| compound | symmetry | case | theory | remark | result | measured |
|---|---|---|---|---|---|---|
| SrAgO2 | C2/m | +2.4% uniaxial strain along [001], other dimensions held | r²SCAN+D3(BJ) | - | strain energy E_s 3.386 meV/atom; uniaxial stress (+ tensile, − compressive) 2.924 GPa | - |
| MgHg2PbS4 | I-4 | - | GGA-PBEsol | - | computed energy gap 1.3 eV | - |
| Hf4Nb4InSn | Cmmm | - | GGA-PBEsol | - | density of states within about 0.2 eV of the Fermi energy 0.843 states/eV per atom; Hill-averaged shear modulus G_H 49.04 GPa; polycrystalline Young's modulus (Hill) 131.2 GPa; Poisson's ratio (Voigt–Reuss–Hill average) 0.338; longitudinal sound speed in the polycrystalline material 4.237 km/s; polycrystalline shear wave velocity 2.097 km/s | - |
| Ti2VSe6 | R-3 | - | r²SCAN+D3(BJ) | - | volumetric mass density 5.407 g/cm^3; average nearest-neighbour interatomic distance 2.520 Å; a-axis length 6.041 Å; c lattice constant 18.09 Å; average distance from the V site to its 6 nearest neighbors 2.516 Å | - |
| VTaTi2C4 | R-3m | - | LDA | - | density of states within about 0.2 eV of the Fermi energy 0.344 states/eV per atom | - |
| Al7Ag | P4/mmm | - | EAM (force field) | - | softest optical mode frequency at q = 0 (negative if unstable) 95.89 cm⁻¹ | - |
| TaNb7 | P4/mmm | - | SCAN | - | density of states within about 0.2 eV of the Fermi energy 1.490 states/eV per atom | - |
| Ag2KRbSe2 | P4mm | - | r²SCAN+rVV10 | doubtful | hole effective mass (harmonic mean over directions) 0.826 m0 | - |
| AlAgO2 | I-42d | - | HISS | - | atomic volume 13 Å^3/atom | AlAgO2 (P63/mmc): volume = 11.09 Å³/atom (diffraction) |
| ScAg2Zn3 | P6/mmm | on the lattice of ScPd2Zn3 | TM | - | density of states within about 0.2 eV of the Fermi energy 0.439 states/eV per atom | - |
| TaMo8 | I4/mmm | at 4.5 GPa | WC | - | density of states within about 0.2 eV of the Fermi energy 0.527 states/eV per atom | - |
| Al2ScYN4 | P2/m | - | PET-MAD-S 1.6 (machine-learned potential) | - | bulk modulus B_0 203 GPa | - |